Formula  Symmetry  Method  Remark  Average volume per atom [Å³/atom]  experiment
Pt3Fe2  Fdd2, orthorhombic  EAM (force field)  doubtful  13.0  -
Pb3SnLa4O4  I4mm, tetragonal  PBEsol  -  23.3  -
AlRu4TiHf2  Pmmm, orthorhombic  r2SCAN+SOC  -  15.4  -
Al2In2NP3  P3m1, trigonal  CHGNet 0.3.0 (machine-learned potential)  -  20.7  -
AgAlO2  I-42d  PBEsol  -  12.5  AgAlO2 (P63/mmc): volume = 11.09 Å³/atom (diffraction)
Mo4As5P  Cm, monoclinic  PBEsol  -  16.5  -
SnO  P2_12_12_1, orthorhombic  MACE-MPA-0 (machine-learned potential)  -  21.3  SnO (P4/nmm): volume = 17.48 Å³/atom (diffraction)
Sn3In2Ni6Sb  Pmm2, orthorhombic  r2SCAN  -  17.1  -
GaAlAsSb  Pmm2  PBEsol  -  25.6  -
Fe3Ti2TaAs3  Amm2, orthorhombic  PBEsol  -  13.2  -
GaSbO4  Pnc2, orthorhombic  SevenNet-l3i5 (machine-learned potential)  -  11.0  -
HfSe4  P4/mcc, tetragonal  HSE06  -  24.6  -
MnNiSTe  R3m  rVV10  -  20.6  -
Ni2CuTe4S2  Cm  rVV10  -  21.4  -
Mo9TiHf2  Immm, orthorhombic  r2SCAN  -  16.4  -
ZnCo2Sc2  Immm, orthorhombic  r2SCAN  -  15.4  -